DFT (LDA) predicts that In4Ga2PNAs4 [C222, no. 21] has a volume per atom of 23.0 A^3/atom.
DFT-r2SCAN gives GaAlAsBi [Pmm2] (-1% uniaxial strain along [001]) a strain energy per atom of 0.544 meV/atom and a stress along the uniaxial loading direction (positive for tension) of -0.611 GPa.
PET-OMat-S+D3(BJ) (machine-learned potential) gives NaMg4LaSb4 [P2/m, no. 10] a G_VRH of 24.61 GPa and a VRH-averaged elastic modulus E of 61.74 GPa.
DFT-PBE gives Ga4AsSb3 [Amm2, no. 38] (+0.5% uniaxial strain along [010]) a length of lattice vector a of 4.318 Å, a lattice parameter b of 8.679 Å, a cell length c of 12.16 Å, a density ρ of 5.239 g/cm³, a mean NN distance of 2.599 Å and a minimum distance from As to its nearest neighbors of 2.543 Å.
HSE06@PBE predicts that MoWO6 [P4/mmm] (+1.5% biaxial strain in the (001) plane) has a calculated E_gap of 1.70 eV.
DFT-PBE gives hexagonal cadmium monosulfide (-1.6% biaxial strain in the (0001) plane) a frequency of the lowest Γ-point optical mode (negative values denote imaginary frequencies) of 42.99 cm⁻¹.
DFT-r2SCAN gives a sheet of InGaSSe (+2% uniaxial strain along a shortest lattice vector) an electron affinity χ of 4.61 eV.
DFT-PBE gives HfN [P63/mmc] (-1.6% uniaxial strain along [0001]) a volume per atom of 11.6 A^3/atom. Measurements on unstrained HfN (Fm-3m) find a volume of 11.53 Å³/atom (diffraction).
PBE+U predicts that NiFe2IrO6 [P-1, no. 2] has a volume per atom of 10.4 A^3/atom.
DFT-PBEsol gives Mg2AsF [R-3m, no. 166] (at 10 GPa) a cell length c of 9.069 Å, a density ρ of 4.104 g/cm³, a mean NN distance of 2.130 Å and an average distance from the Mg site to its 14 nearest neighbors of 2.881 Å.
SevenNet-l3i5 (machine-learned potential) gives SrMg4Ti [P-6m2, no. 187] an elastic modulus C44 of 8.01 GPa.
PET-OMAD-S (machine-learned potential) gives Zn2Ge2N3Cl3 [R3, no. 146] a volume per atom of 14.4 A^3/atom.
DFT-PBEsol gives LaLuAl2O6 [P4/nbm, no. 125] a formation energy of -3.33 eV/atom.
DFT-PBEsol predicts that Al3P2As [P3m1, no. 156] has a calculated smallest valence-to-conduction band gap at the same k-point of 2.347 eV.
DFT-PBEsol predicts that ScCdInO4 [R3m, no. 160] has a length of lattice vector a of 3.455 Å, a cell length c of 27.85 Å, a density ρ of 5.816 g/cm³, a mean NN distance of 2.109 Å, a minimum distance from In to its nearest neighbors of 2.227 Å and a longest In–neighbour distance in the first coordination sphere of 2.246 Å.
SevenNet-l3i5 (machine-learned potential) gives GaAl2B2N5 [R3m, no. 160] (R3m order with 0% unlike pairs) an E − E(R3m order, 25% unlike pairs) of -0.967 meV/atom.
PET-OMat-S (machine-learned potential) gives MgHg3Zn2Te6 [P3m1, no. 156] a compression modulus of 36 GPa.
GW (G0W0@PBE) predicts that NaMgAs [P4/nmm] has a calculated E_gap of 1.74 eV.
DFT-PBEsol gives K3Br2I [P-6m2] (remark: without LO-TO splitting) a highest Γ-point phonon frequency of 154 cm⁻¹.
DFT-r2SCAN predicts that Hf3ZrO8 [P1, no. 1] (+0.75% biaxial strain in the (001) plane) has a longest Hf–neighbour distance in the first coordination sphere of 2.251 Å and an out-of-plane strain normal to (001) of -0.491 %.
PBE+U gives LiFeZr2F11 [C2/m, no. 12] a maximum local spin moment of 3.790 μB.
DFT-PBEsol predicts that Ti3PtSi4 [Pm, no. 6] (+0.8% biaxial strain in the (001) plane) has a volume per atom of 14.6 A^3/atom.
DFT-PBEsol predicts that monoclinic tungstia [P21/c, no. 14] (-2.4% biaxial strain in the (100) plane) (remark: doubtful: the result may have an error that comes from the set-up or the analysis) has a longest O–neighbour distance in the first coordination sphere of 2.093 Å.
GFN1-xTB (tight binding) gives Cu2HgBr4 [I-42m, no. 121] a calculated E_gap of 2.49 eV.
GW (G0W0@LDA) predicts that 1T-hafnium(IV) sulfide [P-3m1, no. 164] (+0.8% biaxial strain in the (0001) plane) has a calculated smallest valence-to-conduction band gap at the same k-point of 2.861 eV.
SCAN predicts that NbW3S8 [P-6m2, no. 187] (remark: doubtful: it includes the strain energy of another functional's geometry) has a formation energy of -0.94 eV/atom.
DFT-PBE gives Fe3V2Sn3 [Ibam, no. 72] a maximum local spin moment of 2.350 μB.
PBE+D3(BJ) gives InGaPAs [P3m1] (remark: doubtful: the gap is so narrow that the bands may be crossed or inverted) a calculated E_gap of 0.07 eV.
SCAN predicts that Ag3Cl2Br [Immm, no. 71] has a CBM effective mass of 0.26 m_e.
PBE+D3(BJ) gives α-tin(II) oxide [P4/nmm, no. 129] (+3% biaxial strain in the (001) plane) a calculated smallest valence-to-conduction band gap at the same k-point of 1.826 eV. In experiments on unstrained SnO (P4/nmm), the smallest direct gap is 2.27 eV.
PET-OMat-S (machine-learned potential) gives Zr3Si3N8 [R3, no. 146] a G_VRH of 73.36 GPa, a VRH-averaged elastic modulus E of 188.7 GPa, an elastic modulus C11 of 211.9 GPa, an elastic modulus C12 of 86.73 GPa, an elastic modulus C13 of 104.5 GPa and an elastic modulus C33 of 351.9 GPa.
DFT-PBEsol gives HfZr3Se8 [Pmm2, no. 25] a calculated smallest valence-to-conduction band gap at the same k-point of 0.348 eV.